First-principles data

Calculations on a neutral tellurium-site vacancy (V_Te) in CsLaTe2 in P6_3/mmc (supercell of 32 atoms) with PBEsol+D3(BJ) (remark: doubtful: the moment doesn't fit the electron count, so bands are partly filled on this k-mesh) yield a net spin moment of the cell of 1.333 μB and a largest spin moment on one atom of 0.322 μB.

With mBEEF, we obtain for the (0001) surface of Rh7Pt2 in P-31m (19.8 Å film) a work function of 5.18 eV.

With PBEsol, we obtain for a neutral nickel-site vacancy (v_Ni) in Ni2O8SrV2 in R-3 (supercell of 52 atoms) a net spin moment of the cell of 0.000 μB and a largest spin moment on one atom of 1.345 μB.

With SCAN+rVV10, we obtain for P substituting for Si (site 6 of 8) in Sn3GeSi8 in P3m1 (1 in 24) (remark: doubtful) a net spin moment of the cell of 0.333 μB and a largest spin moment on one atom of 0.010 μB.

With r²SCAN, we obtain for AgF6Pd in P-1 (remark: doubtful: the average over energy may be far from the value at the Fermi level itself, and can even change the other way) a density of states within about 0.4 eV of the Fermi level of 0.476 states/eV per atom.

With LDA, we obtain for S4Se2Sn2Ta in C2/m a density of states within about 0.4 eV of the Fermi level of 0.275 states/eV per atom.

With HISS, we obtain for a substitutional phosphorus impurity at the oxygen site (P_O) (4-fold site) in orthorhombic InLaO3 in Pnma (1/24 substitution) a calculated widest gap near the Fermi level of 2.281 eV, a calculated gap between filled and empty levels of 2.281 eV, a net spin moment of the cell of 1 μB and a largest spin moment on one atom of 0.501 μB.

With PBEsol, we obtain for BeHg3S2Te2 in Amm2 a formation energy of -0.18 eV/atom.

Calculations on FeLaO6Sr2 in Fm-3m with PBEsol (remark: not the ground state) yield a formation energy of -2.45 eV/atom.

Calculations on the Hf5InRu4 (110) surface in P4/mmm (slab thickness = 4.5 Å) with r²SCAN yield a mean distance to the nearest neighbour of 2.670 Å, a distance between the film's outermost nuclei of 2.255 Å and a shortest distance between two atoms of 2.564 Å.

With HSE06, we obtain for the Ca4In2O (001) surface in I4_1/amd (slab thickness = 6.8 Å) (remark: doubtful) a density of states within about 0.2 eV of the Fermi level of 0.576 states/eV per atom.

Calculations on a (100) film of TiPt8 (about 8 Å thick, with Rh for the outermost Pt) with PBEsol yield a mean distance to the nearest neighbour of 2.615 Å, a height between the outermost atoms of 6.634 Å and a distance from a replaced site to the nearest atom of the rest of the film of 2.571 Å.

Calculations on a neutral Si vacancy (7-fold site) in ZrCo3Si2 in C2/m (36-atom cell, from the pure elements) with r²SCAN+rVV10 (remark: doubtful: it includes the strain energy of another functional's geometry) yield a formation energy of 3.10 eV.

With BEEF-vdW, we obtain for the CuPt4Sn (100) surface in C2/m (slab thickness = 8.8 Å) (remark: doubtful: it includes the strain energy of another functional's geometry) a surface energy of 1.22 J/m2.

With r²SCAN, we obtain for a neutral oxygen-site vacancy (V_O) (site 1 of 3) in HfO8Sn3 in Immm (supercell of 24 atoms) a mean outward shift of the defect site's first shell of neighbours of -0.050 Å and a largest shift of a host atom of 0.077 Å.

With MACE-MPA-0 (machine-learned potential), we obtain for the Nb2Ti5 (001) surface in C2/c (slab thickness = 5.4 Å) (remark: doubtful: the cells may differ in a second way, such as a distortion that only some of them made, so their differences needn't come from the stated change) a surface energy of 1.89 J/m2.

With r²SCAN, we obtain for Hf substituting for Sc (8-fold site) in Sc4IrCoNi2 in R-3m (1 in 16) a lattice constant a of 4.467 Å, a lattice constant c of 21.86 Å, a mean distance from the doped site to its 8 nearest neighbours of 2.705 Å and a change in volume per atom of 0.261 %.

With AM05, we obtain for O3PbSi in Pm-3m a longitudinal speed of sound in a polycrystal of 6.590 km/s, a transverse speed of sound in a polycrystal of 3.816 km/s and an elastic Debye temperature of 583.7 K.

With MACE-MPA-0 (machine-learned potential), we obtain for the (11-20) surface of BaZn2Sb2 in P-3m1 (4.5 Å film) a surface energy of 0.36 J/m2.

With PBEsol, we obtain for I substituting for S (site 5 of 7) in Cd5Zn3S7Se in P3m1 (1 in 21) a calculated widest gap near the Fermi level of 0.687 eV and a calculated gap between filled and empty levels of 0.000 eV.

With r²SCAN, we obtain for Pu2O2S in P-3m1 a largest spin moment on one atom of 4.351 μB.

With MS-PBEl, we obtain for a substitutional chromium impurity at the tungsten site (Cr_W) in MoTe8Ti2W in P-6m2 (1/4 substitution) a density of states within about 0.4 eV of the Fermi level of 0.351 states/eV per atom, a spin polarisation near the Fermi level of -3.89 %, a net spin moment of the cell of 0.123 μB and a largest spin moment on one atom of 2.397 μB.

Calculations on a neutral antimony antisite on the arsenic site (Sb_As) (site 2 of 3) in AlAs3In5Sb3 in P3m1 (relative to the pure elements, supercell of 36 atoms) with vdW-DF2 (remark: doubtful: it includes the strain energy of another functional's geometry) yield a formation energy of 0.62 eV.

Calculations on melilite-type CoK2O7V2 with PBEsol+DMFT yield a largest lasting moment of a d shell in the paramagnet of 2.813 μB and a largest instantaneous moment of a d shell of 2.853 μB.

With PBEsol, we obtain for a substitutional indium impurity at the silicon site (In_Si) in thortveitite-type O7Sc2Si2 (1/8 substitution) a net spin moment of the cell of 1 μB and a largest spin moment on one atom of 0.138 μB.

With r²SCAN, we obtain for the PdRhSc2 (110) surface in P4/mmm (slab thickness = 4.5 Å) a mean distance to the nearest neighbour of 2.652 Å, a distance between the film's outermost nuclei of 2.340 Å and a shortest distance between two atoms of 2.627 Å.

With PBEsol, we obtain for a substitutional arsenic impurity at the nitrogen site (As_N) in Ba2CuNPd in P4/mmm (1/6 substitution) a density of states within about 0.4 eV of the Fermi level of 0.295 states/eV per atom.

With HSE06, we obtain for a neutral Cu vacancy in Hf4PdCu in Cmmm (36-atom cell, from the pure elements) (remark: doubtful: it includes the strain energy of another functional's geometry) a formation energy of 1.28 eV.

In the lab, MgPSe3 (R-3) shows a volume of 23.91 Å³/atom (diffraction). With HSE06+D3, we obtain for MgPSe3 in R-3 a volume of 24.2 Å³/atom.

Calculations on a substitutional thallium impurity at the cadmium site (Tl_Cd) in BeCd4Te5 in I-4 (1/12 substitution) with mBEEF (remark: doubtful: it includes the strain energy of another functional's geometry) yield a substitution energy of 1.18 eV.

Calculations on a neutral tungsten-site vacancy (V_W) (site 2 of 5) in MoN8Ta2W5 in P1 (relative to the pure elements, supercell of 32 atoms) with MACE-MPA-0 (machine-learned potential) yield a formation energy of 0.08 eV.

Calculations on V6W5Mo in Immm with PET-MAD-S 1.6 (machine-learned potential) yield a shear modulus (Hill average) of 71.71 GPa, a Young's modulus (Hill average) of 192.6 GPa, a Poisson's ratio (Hill average) of 0.343, a longitudinal speed of sound in a polycrystal of 4.891 km/s, a transverse speed of sound in a polycrystal of 2.393 km/s and an elastic Debye temperature of 327.4 K.